According to r²SCAN+rVV10, K9Hg5TlTe5 [P1] has a calculated E_gap of 1.5 eV.

At the r²SCAN+rVV10 level, orthorhombic PoO(TeO3) [#46] shows a net magnetic moment μ of 0.0 μB per atom.

According to r²SCAN+rVV10, triclinic Na2Ir(OH)6 [#2] has a ΔHf of -1.2 eV per atom.

At the DFT (r2SCAN) level, tetragonal Na2CdGeO4 [#121] shows a volumetric mass density of 4.27 g/cc and an atomisation energy per atom of 4.05 eV per atom.

At the DFT (r2SCAN) level, tetragonal MgZn3Se4 [#121] shows a B0 of 61 GPa.

At the DFT (r2SCAN) level, triclinic Ba4IrO7 [#2] shows a shear modulus of 20 GPa and a Young modulus of 56 GPa.

According to hybrid DFT (HSE06), monoclinic Hg(HF)2(OH)F [#11] has a calculated E_gap of 4.6 eV.

According to HSE06+D3, rhombohedral titanium disulfide [#166] has a V/N of 20 A^3/atom. Experimentally, TiS2 (C2/m) has a volume of 39.12 Å³/atom (diffraction).

According to DFT (r2SCAN), tetragonal Pd13S4 [#111] has a ΔHf of -0.2 eV per atom.

According to DFT (r2SCAN), monoclinic CaAl2SiO6 [#14] has a volumetric mass density of 3.44 g/cc, an E_compound − E_competing phases of 24 meV atom⁻¹ and an atomisation energy per atom of 6.39 eV per atom. In experiments on CaAl2SiO6 (Ca-Tschermaks, C-centered clinopyroxene, C2/c), the density is 3.438 g/cm³ (from unit cell).

At the r²SCAN+rVV10 level, tetragonal Ta2ReP [#121] shows a shear modulus of 133 GPa and a Young modulus of 342 GPa.

According to hybrid DFT (HSE06), orthorhombic LiZn2InTe4 [#31] has a calculated E_gap of 2.2 eV.